PrMn2Ge2 (space group I4/mmm) was studied in PBEsol+DMFT (remark: 4f levels left out), where its theoretical band gap equals 0.00 eV. orthorhombic CdAg2SiS4 (space group Pmn21) (+1.6% biaxial strain in the (010) plane) was studied in B1WC, where its theoretical band gap equals 2.09 eV. Experiment gives unstrained CdAg2SiS4 (Pmn21) a band gap of 2.56 eV (powder, diffuse reflectance). SeTe2 (space group P1) was studied in LDA (remark: doubtful: the cells may differ in a second way, such as a distortion that only some of them made, so their differences needn't come from the stated change), where its theoretical band gap equals 0.00 eV. orthorhombic InGa2Ca2 (space group Immm) was studied in HSE, where its theoretical band gap equals 0.00 eV.